How well do first-principles methods describe paraelectric K2SeO4?

### Volume
| source | value | notes |
|---|---|---|
| measured | 17.19 Å³/atom | diffraction |
| r2SCAN+rVV10 | 16.39 Å³/atom | calculated |
| r²SCAN | 16.9 Å³/atom | calculated |

### Density
| source | value | notes |
|---|---|---|
| measured | 3.07 g/cm³ | orthorhombic |
| r2SCAN+rVV10 | 3.2 g/cm³ | calculated |
| r²SCAN | 3.1 g/cm³ | calculated |

### Formation energy
| source | value | notes |
|---|---|---|
| measured | -1110 kJ/mol, or -1.643 eV/atom | formation enthalpy, 298 K |
| measured | -1110 kJ/mol, or -1.6435 eV/atom | formation enthalpy, 298 K |
| r2SCAN+rVV10 | -1.596 eV/atom | calculated |
| r²SCAN | -1.55 eV/atom | calculated |